crystal & space group & case & expt. & method & remark & result \\
\hline
Li$_{2}$Cu$_{2}$ScTe$_{4}$ & P-3m1, trigonal & - & - & optB86b-vdW & - & D$_{calc}$ 5.60 g/cm3; energy relative to competing phases 23 meV atom⁻¹; DOS at E$_{F}$ 0.33 per eV per atom \\
(BF$_{3}$)(SOClF)(CF$_{4}$)$_{2}$(001) surface & P1, triclinic & - & - & r²SCAN+D4 & - & surface formation energy 0.1 J m-2 \\
HfNb$_{4}$C$_{4}$N & I4/mmm, tetragonal & - & - & r2SCAN & - & resistivity ρ at 300 K 37 uOhm cm \\
Pt$_{3}$SnO$_{8}$ & R-3m, rhombohedral & temperature: 300 & - & Boltzmann equation in r²SCAN & - & average κ$_{L}$ (r2SCAN, 300 K) 56.6 W/mK; r2SCAN BTE phonon thermal conductivity κ$_{ph}$ in the direction of poorest heat conduction at room temperature 51.49 W/mK; κ$_{ph}$ anisotropy ratio (max/min, 300 K, r2SCAN-BTE) 1.15; mean relative phonon linewidth at room temperature (BTE, r2SCAN) 0.33 %; wave-like tunneling fraction of the lattice thermal conductivity at room temperature from the Boltzmann transport equation with r2SCAN 0.55 % \\
B$_{2}$P$_{2}$O$_{7}$F$_{2}$ & R-3, rhombohedral & - & - & r2SCAN & - & shear modulus 26 GPa; tensile modulus 62 GPa \\
Sr$_{2}$LaAlO$_{5}$(10-2) surface & P2$_{1}$/c, monoclinic & - & - & r2SCAN & - & surface formation energy 1.1 J m-2 \\
ZrSn$_{7}$O$_{16}$ & P2/m, monoclinic & - & - & HSE06 & - & computed band-gap energy 3.1 eV \\
Si$_{7}$Se$_{2}$ & I-4m2, tetragonal & - & - & r²SCAN+rVV10 & - & D$_{calc}$ 2.98 g/cm3; energy relative to competing phases 64 meV atom⁻¹; E$_{coh}$ per atom 4.45 eV/atom \\
Na$_{3}$AgAu$_{2}$Se$_{3}$ & P2$_{1}$/m, monoclinic & - & - & r²SCANh & - & total (electronic + ionic) dielectric constant 7 \\
Ba2Ge4Te3Se7 & Cc & - & - & r²SCAN+rVV10 & - & D$_{calc}$ 5.00 g/cm3; energy relative to competing phases 48 meV atom⁻¹; E$_{coh}$ per atom 3.70 eV/atom \\
TlW$_{2}$SbO$_{8}$ & P-1, triclinic & - & - & r2SCAN & - & D$_{calc}$ 7.26 g/cm3; energy relative to competing phases 37 meV atom⁻¹; E$_{coh}$ per atom 5.56 eV/atom \\
ilmenite-type CaSnO$_{3}$ & - & - & volume 13.29 Å³/atom (diffraction) & r2SCAN & - & atomic volume 13 Å3/atom \\
AuAlGeTe4 & I-4 & - & - & HSE06+D3 & - & atomic volume 29 Å3/atom \\
AlN & Fm-3m & - & AlN (P63mc): formation enthalpy -318 kJ/mol (298 K, Kubaschewski thermochemical tables) & r²SCAN+rVV10 & - & E$_{f}$ -1.5 eV/atom \\
Mg3CdSb8 & C222 & temperature: 600, bands: hse06, carriers: holes, doping: 19 & - & perturbation theory (r²SCAN) & - & optical dielectric constant (AMSET input) 14.4 \\
denningite-type MnTe$_{2}$O$_{5}$ & - & - & - & r²SCAN+U & - & magnetic moment 0.0 μB per atom \\
AgZn2BO4 & I-42m & - & - & r2SCAN & - & lattice contribution to the thermal conductivity at room temperature, maximized over direction (Boltzmann equation, r2SCAN functional) 7.15 W/mK \\
SmHfZr$_{4}$GeNbO$_{16}$ & P222$_{1}$, orthorhombic & - & - & an optimally tuned hybrid (PBE-based) & 4f levels left out & computed E$_{g}$,dir − E$_{g}$,fund (OT hybrid functional) 0.00 eV; optimally tuned α$_{SR}$ 24.7 %; spatial spread of the Wannier orbital on which the hybrid functional is tuned 1.14 Å² \\
ScPd$_{2}$Ge & Fm-3m, cubic & - & - & PBEsol & - & E$_{f}$ -0.8 eV/atom \\
MgWO$_{4}$ & C2/m, monoclinic & - & MgWO4 (P2/c): density 6.89 g/cm³ & r²SCAN+U & - & D$_{calc}$ 5.60 g/cm3; energy relative to competing phases 54 meV atom⁻¹ \\
LiNbRhGa & F-43m & - & - & r2SCAN & - & computed band-gap energy 0.6 eV \\
LiAuGe2Cl6 & P1 & - & - & r2SCAN & - & maximum phonon frequency ω$_{max}$ at the Gamma point (no NAC) 400 cm^-1; Raman efficiency of the most intense line between 120 and 400 cm⁻¹ 186.9 10⁻⁹ per cm and steradian; Raman area ratio A$_{peak}$/A$_{total}$ (strongest peak within 120–400 cm⁻¹ over full spectrum) 13 %; differential Raman cross-section per unit volume summed over all non-LO lines between 120 and 400 cm⁻¹ 836.6 10⁻⁹ per cm and steradian \\
BaTa$_{2}$Se$_{3}$S & Pbcm, orthorhombic & temperature: 300 & - & Boltzmann equation in PET-MAD, on a structure that the potential relaxed and DFT didn't & - & coherence fraction κ$_{C}$/κ$_{L}$ at room temperature (MLIP, BTE) 3.08 %; τ$_{4ph}$⁻¹/τ$_{tot}$⁻¹ for heat-carrying phonons at room temperature (machine-learned potential, Boltzmann equation) 4.0 %; mean free path above which phonons carry half of the heat at room temperature (Boltzmann transport, machine-learned potential) 48.6 nm; a-axis lattice thermal conductivity at room temperature (BTE, machine-learned potential) 5.11 W/mK; κ$_{L}$ along b at room temperature (BTE, MLIP) 2.15 W/mK; c-axis phonon thermal conductivity κ$_{ph}$ at room temperature (Boltzmann transport equation, MLFF) 3.70 W/mK \\
CdZnI$_{4}$ & I-4, tetragonal & - & - & r²SCANh & - & computed band-gap energy 3.8 eV \\
B2 CuZn & - & - & resistivity 4 μΩ cm (β, 298 K, ordered, approximate, read from composition curve) & r2SCAN & - & resistivity ρ at 300 K 4 uOhm cm \\
Cu$_{3}$Sn$_{2}$Sb(21-30) surface & P6$_{3}$/mmc, hexagonal & - & - & r2SCAN & - & vacuum work function 4.4 eV \\
Cu$_{2}$MgO$_{4}$(103) surface & I4$_{1}$/amd, tetragonal & - & - & r²SCAN+U & - & surface formation energy 1.1 J m-2 \\
Sc$_{2}$WOs$_{3}$(11-20) surface & P6$_{3}$/mmc, hexagonal & - & - & LDA & - & surface formation energy 2.9 J m-2 \\
RbFeO$_{2}$ & P2$_{1}$2$_{1}$2$_{1}$, orthorhombic & - & - & r²SCAN+U & - & D$_{calc}$ 4.26 g/cm3 \\
RuN3Cl2 & P-1 & - & - & r2SCAN & - & high-frequency dielectric constant ε$_{∞}$ (r2SCAN) 4.16 \\
Al$_{2}$WN$_{3}$ & I4/mmm, tetragonal & - & - & r2SCAN & - & largest local moment 0.51 Bohr magnetons; magnetization 0.00 T; abs(P(E$_{F}$)) 0.00 %; lowest energy among non-FM spin configurations, referenced to FM -26 meV per magnetic atom \\
MgTe & F-43m & - & - & Meep, on r²SCAN with the gap of HSE06 & - & zone efficiency of a planar lens at 532 nm 54 % \\